Crystal & Symmetry & Case & Theory & Remark & Result & lab value \\
\hline
MgZn$_{4}$SeTe$_{4}$ & R3m, #160 & at a pressure of 4 GPa & GGA-PBEsol & - & V/N 25.9 Å³ per atom & - \\
lanthanum manganese silicide (LaMnSi$_{3}$) & Fmm2, #42 & - & mBEEF & - & V/N 17.1 Å³ per atom & - \\
strontium magnesium antimonide (SrMg$_{2}$Sb$_{2}$) & I4/mmm, #139 & - & HSE & - & threshold energy for strong absorption (10 per micrometer) 2.112 eV; optical reflectivity at a wavelength of 589 nm 39.71 %; optical constant n at 589 nm 4.358; absorption index k at 589 nm 0.452; optical constant n at 193 nm 0.974; absorption index k at 193 nm 2.086 & - \\
Zr4Rh4AsP3 & P-43m & - & r²SCAN & - & D$_{calc}$ 7.302 g/cm3; mean nearest-neighbour (NN) spacing 2.584 angstrom; lattice parameter a 5.988 angstrom; average distance from As to its 4 nearest neighbors 2.620 angstrom; average distance from P to its 4 nearest neighbors 2.584 angstrom & - \\
MgZnGeSe$_{4}$ & I$\bar{4}$, #82 & - & r²SCAN & - & V/N 25.1 Å³ per atom & - \\
barium magnesium tin silicide (BaMg$_{4}$Sn$_{2}$Si) & P4/mmm, #123 & - & GGA-PBEsol & without LO-TO splitting & highest phonon wavenumber at q = 0 (without LO–TO splitting) 273 cm-1 & - \\
ZrIrLiAl intermetallic & F$\bar{4}$3m, #216 & - & HSE & without LO-TO splitting & highest phonon wavenumber at q = 0 (without LO–TO splitting) 430 cm-1 & - \\
lithium copper germanide (LiCu$_{2}$Ge) & Fm$\bar{3}$m, #225 & - & AM05 & - & V/N 12.2 Å³ per atom & volume = 12.78 Å³/atom (diffraction) \\